Computed values

compound & symmetry & system & experiment & functional & remark & result \\
\hline
RbSnF$_3$ & No. 221 & - & - & PBEsol & - & electron band mass 0.36 mₑ \\
CsRbCl2 & P4/mmm & - & - & SevenNet-l3i5+D3(BJ) (machine-learned potential) & - & ΔE$_f$ -2.08 eV/atom \\
CdF$_2$ & No. 136 & - & CdF2 (Fm-3m): band gap 7.8 eV (an indirect gap, at an unstated temperature) & PBE0 & - & theoretical electronic band gap 5.68 eV \\
HgZn$_3$S$_2$Te$_2$ & No. 156 & - & - & PBEsol+D3 & doubtful: the gap is so narrow that the bands may be inverted & electron band mass 0.07 mₑ \\
InGaS$_2$ & - & free-standing 2D crystal, +3% uniaxial strain in its plane, at right angles to a shortest lattice vector & - & PBE0@PBE & - & theoretical direct gap E$_g$,dir 3.411 eV \\
Fe$_2$Pt$_3$Co$_3$ & No. 115 & - & - & PET-OMat-S (machine-learned potential) & - & B$_0$ 34 GPa \\
cubic antiperovskite Na$_3$OI & - & +1.2% biaxial strain in the (001) plane & - & PBE & - & ΔE vs. the undeformed cell 0.993 meV atom⁻¹; avg. in-plane stress (+ = tension) 0.669 GPa \\
SrZrO$_3$ & No. 127 & - & - & WC & doubtful: it includes the strain energy of another functional's geometry & ΔE (vs. Pnma phase) 19.50 meV atom⁻¹ \\
NaAsSeTe & R3m & - & - & HSE06@PBE & - & theoretical direct gap E$_g$,dir 1.742 eV \\
Zr$_3$Cu$_4$Ge$_2$ & No. 189 & +2% uniaxial strain along [1-100] & - & PBEsol & - & V/N 15.6 A^3/atom \\
MoNbCo6 & P4/mmm & - & - & LDA & doubtful: it includes the strain energy of another functional's geometry & ΔE$_f$ -0.19 eV/atom \\
AlSb & F-43m & - & band gap 1.6 eV (zincblende, 0 K) & PBE0 & - & theoretical electronic band gap 2.40 eV \\
ScInN2 & R-3m & +2% biaxial strain in the (0001) plane, other dimensions held & - & HSE06 & - & theoretical electronic band gap 2.25 eV \\
TiCo & No. 221 & - & - & PBEsol & not the ground state; doubtful & density of states within about 0.2 eV of the Fermi energy 1.066 states/eV per atom \\
Rb2PtF6 & P-3m1 & +2.25% shear strain between [11-20] and [1-100] & - & PBE & - & ⟨d$_{NN}$⟩ 2.206 Å; d$_{min}$(Rb–first shell) 3.034 Å; longest Rb–X distance (X = first-shell neighbor) 3.137 Å \\
Zr3VCN3 & Amm2 & - & - & PBE & - & V/N 11.6 A^3/atom \\
Zr4As5P3 & Pm & - & - & PET-OMAD-S (machine-learned potential) & without LO-TO splitting & highest-frequency Γ mode without LO–TO splitting 342 cm^-1 \\
orthorhombic CrB & - & +1% uniaxial strain along [010] & - & r2SCAN+rVV10 & - & density of states within about 0.2 eV of the Fermi energy 0.613 states/eV per atom; average v$_F$ 3.568 10⁵ m/s; ΔE vs. the undeformed cell 1.457 meV atom⁻¹; uniaxial stress (+ tensile, − compressive) 5.569 GPa \\
Zr2HfCN2 & I4/mmm & - & - & PBEsol & - & density of states within about 0.2 eV of the Fermi energy 0.263 states/eV per atom \\
LiMnO2 & P2/c & at 2 GPa & LiMnO2 (orthorhombic, Pmmn) at ambient pressure: density 4.2 g/cm³ & PBE & - & unit-cell edge length a 2.792 Å; unit cell dimension b 5.708 Å; c-axis lattice parameter 5.400 Å; D$_{calc}$ 4.232 g cm⁻³; ⟨d$_{NN}$⟩ 1.945 Å; d$_{min}$(Li–first shell) 2.036 Å \\
Fe$_2$Co$_3$Pt$_7$Cu$_2$ & No. 99 & - & - & PW91 & - & density of states within about 0.4 eV of the Fermi energy 0.886 states/eV per atom; DOS spin polarization near E$_F$ -40.51 %; maximum site-projected spin moment 2.840 Bohr magnetons \\
Zn$_2$STe & No. 160 & - & - & PBE & - & lowest q = 0 optical phonon frequency ν$_{opt}$ (minus sign if imaginary) 52.99 cm^-1 \\
LaYO3 & P-3m1 & +1.5% biaxial strain in the (0001) plane & - & PBE0@PBE & - & theoretical direct gap E$_g$,dir 6.401 eV \\
Cd$_5$HgS$_3$Se$_3$ & No. 8 & +2% biaxial strain in the (001) plane & - & HSE06@PBE & - & theoretical direct gap E$_g$,dir 1.310 eV \\
In$_2$PAs & No. 156 & - & - & MACE-MPA-0 (machine-learned potential) & - & V/N 28.1 A^3/atom \\
Ag & No. 12 & +2.4% biaxial strain in the (001) plane & - & WC & - & density of states within about 0.2 eV of the Fermi energy 0.278 states/eV per atom; average v$_F$ 13.80 10⁵ m/s \\
CdZnSeTe & P3m1 & - & - & PBE & - & V/N 29.7 A^3/atom \\
Ta$_2$O$_5$ & No. 8 & -0.8% uniaxial strain along [001] & - & PBE & doubtful & m$_h$* (harmonic average over directions) 2.328 mₑ \\
L10 NiFe & No. 123 & started as Cmmm & Fe0.5Ni0.5 (alloy, Fm-3m): ordered moment 2.54 μB (single crystal, for Fe, 300 K, disordered, neutron scattering) & r2SCAN & - & density of states within about 0.2 eV of the Fermi energy 0.599 states/eV per atom; average v$_F$ 5.299 10⁵ m/s; DOS spin polarization near E$_F$ -56.91 %; maximum site-projected spin moment 2.913 Bohr magnetons \\
wurtzite AlP & No. 186 & - & - & PBEsol & - & G$_{VRH}$ 44.32 GPa; modulus of elasticity (Hill average) 113.6 GPa; elastic tensor component C$_{11}$ 152.3 GPa; elastic tensor component C$_{12}$ 61.01 GPa; elastic tensor component C$_{13}$ 45.72 GPa \\
As$_3$Sb & No. 6 & - & - & PBEsol & - & lowest q = 0 optical phonon frequency ν$_{opt}$ (minus sign if imaginary) 63.26 cm^-1 \\
tiemannite (HgSe) & - & -0.75% biaxial strain in the (001) plane & unstrained HgSe (F-43m): band gap 0.0 eV (zero-gap material) & HSE06 & - & theoretical electronic band gap 0.00 eV \\